DFT results

| crystal | symmetry | experiment | theory | remark | result |
|---|---|---|---|---|---|
| CaB4Se7 | Pmn21 | - | r²SCAN | - | hole effective mass along c 0.74 mₑ; mh* along b 1.9 mₑ; m*h,a 5.5 mₑ |
| CaFe(SO4)2 | C2/m | - | r2SCAN+U | - | Weiss temperature θW -7.4 K |
| Sr8AuBi5 | I-4 | - | r2SCAN shifted to the HSE06 gap+SOC | - | long-wavelength refractive index 3.64; high-frequency dielectric constant 13.3; refractive index n (λ = 589 nm) 3.50; long-wavelength refractive-index anisotropy 0.204; birefringence at a wavelength of 589 nm 0.199; optical absorption edge at 1 μm⁻¹ (direct transitions only) 0.72 eV |
| NaRaRhF6 (sodium radium rhodium fluoride) | P312 | - | r2SCAN shifted to the HSE06 gap | - | optical absorption edge at 1 μm⁻¹ (direct transitions only) 4.69 eV; theoretical onset–gap separation (E_onset − E_gap) 0.03 eV; optical absorption edge at 10 μm⁻¹ (direct transitions only) 7.76 eV; α at 589 nm (direct transitions only) 0.00 per μm; ideal PCE at 0.5 μm absorber thickness (direct transitions only) 0.0 % |
| intermetallic Y2Pt3InAl4 | P-4m2 | - | r²SCAN | - | ε′(633 nm) -8.6; imaginary permittivity ε″ at 633 nm 13 |
| intermetallic FePt2Au | R-3m | - | r²SCAN | metallic, and in good metals electrons carry most of the heat | K/G 3.88; speed of sound (longitudinal) 3.90 km s⁻¹; S-wave velocity VS 1.71 km s⁻¹; Debye velocity 1.93 km s⁻¹; Debye temp. 232 K; minimum lattice thermal conductivity κ_min 0.66 W m⁻¹ K⁻¹ |
| Ca2Sn2S5 (calcium tin sulfide) | Cmc21 | - | HSE06 | - | theoretical VBM–CBM gap 1.83 eV |
| LiLa2InS5 (lithium lanthanum indium sulfide) | Cmc21 | - | r²SCAN | - | average Bader charge of Li 0.90 e; average Bader charge of La 1.95 e; average Bader charge of In 1.35 e; average Bader charge of S -1.23 e |
| V2OF5 | P1 | - | r2SCAN+U | - | hull distance 1 meV atom⁻¹; mass per unit volume 3.52 g/cm³ |
| Li3Ca2PaSe6 (lithium calcium protactinium selenide) | C2/m | - | r²SCAN | - | mh at 9° to the (001) plane normal 1.2 mₑ; mh at 9° to [100] 1.8 mₑ; mh* along b 1.8 mₑ |
| SmOF | Pnma | - | HSE06 | 4f levels left out | theoretical minimum direct band gap 6.82 eV |
| intermetallic Y2Ni2In3 | C2/m | - | r²SCAN | metallic, and in good metals electrons carry most of the heat | K/G 2.46; speed of sound (longitudinal) 4.30 km s⁻¹; S-wave velocity VS 2.21 km s⁻¹; Debye velocity 2.47 km s⁻¹; Debye temp. 269 K; minimum lattice thermal conductivity κ_min 0.65 W m⁻¹ K⁻¹ |
| Ba2Pd6GeB | R-3m | - | r²SCAN | - | average Bader charge of Ba 1.27 e; average Bader charge of Pd -0.42 e; average Bader charge of Ge -0.09 e; average Bader charge of B 0.05 e |
| intermetallic GdPd3 | Pm-3m | formation enthalpy = -319 kJ/mol (powder, direct synthesis calorimetry) | r²SCAN | - | formation enthalpy -0.85 eV atom⁻¹ |
| intermetallic Mg3Pd2CuIn3 | P-62m | - | r²SCAN | - | intraband plasma frequency 5.68 eV; root-mean-square Fermi velocity 8.54 ×10⁵ m/s; figure of merit ρ0λ 14.3 ×10⁻¹⁶ Ω m²; minimum unscreened plasma frequency 5.66 eV; largest principal plasma frequency 5.72 eV; product of resistivity and electron mean free path along the most favourable axis 12.8 ×10⁻¹⁶ Ω m² |
| CsCdCmSe3 | Cmcm | - | HSE06 | - | theoretical minimum direct band gap 3.01 eV; theoretical fundamental gap including spin–orbit effects 2.81 eV |